Within r2SCAN meta-GGA, orthorhombic Sr2Cu2O5 (Pbam) is found to have a calculated bandgap energy of 0.00 eV.
Within r2SCAN meta-GGA, tetragonal UMn2Si2 (I4/mmm) is found to have an atomic volume of 16.7 A^3/atom. In the lab, it shows a volume of 15.75 Å³/atom (diffraction).
tetragonal CuFeCl4 (P-42c) was studied in DFT (PBE), where its crystal density equals 2.65 g/cm^3, its decomposition energy (negative if stable) equals -94 meV per atom and its cohesion energy equals 3.12 eV atom⁻¹.
monoclinic LiCd4As3 (Cm) was studied in r2SCAN meta-GGA, where its E_f equals -0.30 eV atom⁻¹.
Within r2SCAN meta-GGA, monoclinic CoIBr (Cc) is found to have a largest local moment of 2.42 Bohr magnetons, a μ_0M_s of 0.00 T and a magnetic energy difference ΔE = E_other − E_FM (lowest-energy other order) of -43 meV per magnetic atom.
Rb2K4S3 (Amm2) was studied in HSE06 hybrid DFT, where its calculated bandgap energy equals 3.08 eV.
Ca2FeO3Cl (P4/nmm) was studied in a test of r2SCAN+U's magnetic order (no splitting calculated), where its HSE06 mean altermagnetic band splitting equals 0.000 eV.
CeVB3 (P21/m) was studied in r2SCAN meta-GGA, where its magnetization M equals 0.00 μB/atom.